Computed values

With MACE-MPA-0 (machine-learned potential), we obtain for tetragonal Cr3 Re4 [I4/mmm] a volume of 13.6 Å³/atom.
Calculations on tetragonal Pd2 Pu1 Si2 [I4/mmm] with r2SCAN meta-GGA yield a volume of 17.3 Å³/atom.
Calculations on zinc-blende manganese mononitride with SevenNet-0 (machine-learned potential) yield a volume of 9.8 Å³/atom.
With DFT (PBEsol), we obtain for TiPtRu2 [P21/m] a volume of 14.1 Å³/atom.
With DFT (PBEsol), we obtain for trigonal Ga2 In1 Pt2 Sc1 [P3̄m1] (under 5 GPa pressure) a volume of 16.3 Å³/atom.
Calculations on monoclinic Co1 Cu1 In1 Sb1 [P2/m] with MACE-MPA-0 (machine-learned potential) yield a volume of 18.1 Å³/atom.
Measurements on unstrained C16H8Br8GaS4Se8 (C2/c) find a volume of 19.03 Å³/atom (293 K, diffraction). Calculations on monoclinic C₁₆H₈Br₈GaS₄Se₈ [C2/c] (-1% uniaxial deformation along [001]) with r2SCAN+D3(BJ) yield a volume of 18.6 Å³/atom.
With DFT (PBEsol), we obtain for tetragonal Co1 Nb5 W4 [P4/mmm] (remark: not the ground state; doubtful) a volume of 16.0 Å³/atom.
Calculations on cubic Ge1 O4 Sc2 [Fd3̄m] (under 12 GPa pressure) with HSE06 hybrid DFT yield a volume of 12.2 Å³/atom.
With DFT (PBEsol), we obtain for monoclinic Al6 Mo2 Nb1 Pt2 [Cm] a volume of 15.2 Å³/atom.
With DFT (PBEsol), we obtain for Zr6CrAs2 [P-62m] (at 15 GPa) a volume of 17.2 Å³/atom.
With r2SCAN meta-GGA, we obtain for cubic diindium monoxide [Fd3̄m] a volume of 59.6 Å³/atom.
As measured, As (R-3m) has a volume of 21.33 Å³/atom (78 K, diffraction). With r2SCAN+D3(BJ), we obtain for rhombohedral arsenic a volume of 21.7 Å³/atom.
With DFT (PBEsol), we obtain for Y2Co2CIn2 [C2/m] a volume of 18.1 Å³/atom.
With HSE06 hybrid DFT, we obtain for Mo2NiPt [Pmm2] (at 6 GPa) a volume of 13.7 Å³/atom.
Calculations on Y3NbO7 [Cmcm] with HSE06 hybrid DFT yield a volume of 13.0 Å³/atom.
Calculations on Ga2Al2B3As7 [R3m] (at 15 GPa) with MACE-MPA-0 (machine-learned potential) yield a volume of 16.7 Å³/atom.
With DFT (PBEsol), we obtain for orthorhombic Ge1 O1 Sn3 [Cmcm] a volume of 20.6 Å³/atom.
With DFT-LDA, we obtain for cubic Co1 Ni3 Se4 [P4̄3m] a volume of 16.9 Å³/atom.
With DFT (PBEsol), we obtain for orthorhombic Ag1 Zn5 [Cmmm] a volume of 14.4 Å³/atom.
In the lab, K2UF6 (P-62m) shows a volume of 15.49 Å³/atom (diffraction). With r2SCAN meta-GGA, we obtain for hexagonal potassium hexafluorouranate(IV) [P6̄2m] a volume of 15.3 Å³/atom.
With OFR2, we obtain for tetragonal Cu1 Os1 Sc2 [P4/mmm] a volume of 16.6 Å³/atom.
With rVV10, we obtain for tetragonal Cl1 Cr1 Mo1 S4 [P4/nmm] a volume of 24.8 Å³/atom.
With PET-OMAD-S (machine-learned potential), we obtain for orthorhombic barium metasilicate [P2₁2₁2₁] (biaxially strained by -2.4% in the (001) plane) a volume of 15.5 Å³/atom.
When La1 Pt3 (Pm-3m) is measured, the volume is 16.91 Å³/atom (diffraction). Calculations on cubic La1 Pt3 [Pm3̄m] with PET-OMAD-S (machine-learned potential) yield a volume of 18.7 Å³/atom.
Calculations on cubic tricopper germanide [Pm3̄m] (under 9 GPa pressure) with DFT (PBEsol) yield a volume of 11.6 Å³/atom.
Calculations on monoclinic C2 Cr1 N2 Ni5 [Cm] (under 1.5 GPa pressure) with r2SCAN meta-GGA yield a volume of 8.6 Å³/atom.
Calculations on AlVO3 [C2/m] (spins parallel) with DFT-LDA yield a volume of 9.2 Å³/atom.
With PET-OMat-S (machine-learned potential), we obtain for tetragonal Co4 Pd1 [I4/mmm] a volume of 11.8 Å³/atom.
With AM05, we obtain for trigonal Hg2 Pb3 Sn1 Te6 [P3m1] a volume of 31.3 Å³/atom.
In the lab, unstrained Al2O3 (C2/m) shows a volume of 9.37 Å³/atom (diffraction). Calculations on theta-aluminum(III) oxide (+3.6% uniaxial deformation along [100]) with HSE06 hybrid DFT yield a volume of 9.5 Å³/atom.
With PET-OMat-S+D3(BJ) (machine-learned potential), we obtain for tetragonal Be2 Cd3 S1 Se4 [I4̄m2] (biaxially strained by +1.5% in the (001) plane) a volume of 22.9 Å³/atom.